Simulation summary

GaAl4N2P3 (I-4m2) (-3.6% biaxial strain in the (001) plane) was studied in DFT-PBEsol, where its mean atomic volume equals 15.2 Å³/atom.

Ag4Au2TaNbS8 (P-4m2) was studied in DFT-r2SCAN, where its mean atomic volume equals 27.3 Å³/atom.

monoclinic nickel diphosphide (C2/c) (+1.5% biaxial strain in the (010) plane) was studied in PET-OMat-S (machine-learned potential), where its mean atomic volume equals 15.3 Å³/atom. When unstrained NiP2 (C2/c) is measured, the volume is 14.59 Å³/atom (diffraction).

Within SOGGA11, Rh2AgIn3 (P4/mmm) is found to have a mean atomic volume of 18.7 Å³/atom.